DFT results

| compound | symmetry | experiment | method | remark | result |
|---|---|---|---|---|---|
| monoclinic NaSO3F·H2O | Cc, monoclinic | - | r²SCAN+rVV10 | - | theoretical bandgap 6.05 eV |
| orthorhombic thallium silver telluride (TlAgTe) | Pnma, orthorhombic | - | PBE | - | net spin moment 0.00 μB per atom |
| Li3Si | Cmmm | - | PBE | - | V/N 16.3 Å³ per atom |
| trigonal barium gadolinium thorium arsenide (Ba3Gd2Th5As10) | P-3m1, trigonal | - | r²SCAN+rVV10 | the magnetic order is undecided | maximum atomic magnetic moment μ_max 7.06 μ_B; saturation magnetic polarisation J_s 0.00 T; magnitude of the spin polarisation P at the Fermi energy 0.0 %; E(lowest non-FM order) − E(FM) -3 meV per magnetic atom |
| orthorhombic KBaPO4 | Pnma, orthorhombic | KBaPO4 (Pnma): density = 4.14 g/cm³ (Eu-doped) | r²SCAN | - | ρ_calc 4.13 g/cm3; signed distance to the hull of all other phases (positive above) -33 meV per atom; energy of cohesion 5.41 eV/atom |
| orthorhombic magnesium manganese nickel antimonide (MgMn2Ni3Sb3) | Imm2, orthorhombic | - | r²SCAN | - | maximum atomic magnetic moment μ_max 3.91 μ_B; saturation magnetic polarisation J_s 0.59 T; magnitude of the spin polarisation P at the Fermi energy 31 %; E(lowest non-FM order) − E(FM) 37 meV per magnetic atom |
| monoclinic lithium cobalt ruthenium oxide (Li3Co2RuO6) | C2/m, monoclinic | - | r²SCAN+U | - | theoretical bandgap 0.76 eV |
| baddeleyite-type NbON | P21/c | NbON (P21/c): optical gap = 2.1 eV (at an unstated temperature, on a film) | HSE06 | - | theoretical bandgap 2.81 eV |
| orthorhombic Hg4OF2 | Fdd2, orthorhombic | - | r²SCAN+rVV10 | - | net spin moment 0.00 μB per atom |
| tetragonal sodium zinc arsenide (NaZnAs) | P4/nmm, tetragonal | - | PBE | - | V/N 20.9 Å³ per atom |
| Ho3Pd3GaGe2 | P-62m | - | PBE | - | ρ_calc 9.84 g/cm3; signed distance to the hull of all other phases (positive above) 6 meV per atom; DOS at E_F 0.53 per eV per atom |
| tetragonal BaSr3Nb2Mo2O12 | P-4, tetragonal | - | r²SCAN | - | signed distance to the hull of all other phases (positive above) 8 meV per atom |
| rhombohedral lead titanium fluoride (PbTiF6) | R-3m, rhombohedral | - | r²SCAN | - | net spin moment 0.00 μB per atom |
| triclinic calcium magnesium oxide (Ca7Mg3O10) | P1, triclinic | - | r²SCAN+U | - | formation energy from the elements -3.13 eV/atom |
| NiTeO4 | I41md | - | PBE+U | - | ρ_calc 6.01 g/cm3; DOS at E_F 0.02 per eV per atom |
| monoclinic cesium silver iron fluoride (CsAgFeF6) | C2/c, monoclinic | - | r²SCAN | - | net spin moment 0.00 μB per atom |
| trigonal niobium chloride (Nb3Cl8) | P3m1, trigonal | Nb3Cl8 (hexagonal, P-3m1): density = 3.87 g/cm³ (X-ray density) | r²SCAN+rVV10 | - | ρ_calc 3.82 g/cm3; signed distance to the hull of all other phases (positive above) -43 meV per atom; energy of cohesion 4.45 eV/atom |
| orthorhombic NaBi(CO3)2 | I222, orthorhombic | - | r²SCAN | - | ρ_calc 3.38 g/cm3; signed distance to the hull of all other phases (positive above) 32 meV per atom; energy of cohesion 5.11 eV/atom |
| monoclinic cesium potassium niobium selenide (CsKNb2Se6) | Cm, monoclinic | - | HSE06 | - | theoretical smallest valence-to-conduction band separation at the same k-point 0.29 eV |
| cubic magnesium scandium sulfide (MgSc2S4) | Fd-3m, cubic | - | r²SCAN+D3 | - | ρ_calc 2.70 g/cm3; signed distance to the hull of all other phases (positive above) -3 meV per atom |
| trigonal strontium protactinium oxide (SrPa2O6) | P-3m1, trigonal | - | the Bethe-Salpeter equation (on r²SCAN's bands) | - | S_1 exciton binding energy (BSE) 1.021 eV; energy offset ΔE of the lowest optically bright exciton from the lowest singlet state 0.000 meV; total oscillator strength of the lowest bright exciton 0.26 per nm³; lowest bright exciton oscillator strength for optimally polarised light 0.4 per nm³; singlet–triplet exchange splitting of the lowest exciton 296.5 meV |
| tetragonal Nb-W compound NbW9 | P4/mmm, tetragonal | - | r²SCAN | - | bulk modulus 305 GPa |
| tetragonal nickel beryllium boride (Ni4BeB) | I422, tetragonal | - | r²SCAN | - | ρ_calc 7.98 g/cm3; signed distance to the hull of all other phases (positive above) 40 meV per atom; energy of cohesion 5.04 eV/atom; DOS at E_F 0.59 per eV per atom |
| tetragonal MgSO4 | I41/amd, tetragonal | - | an optimally tuned hybrid (PBE-based) | - | theoretical difference between the minimum direct gap and the fundamental gap with the optimally tuned hybrid functional 0.00 eV; tuned SR EXX fraction 36.5 %; WF spread Ω for the orbital used to tune the hybrid 1.61 Å² |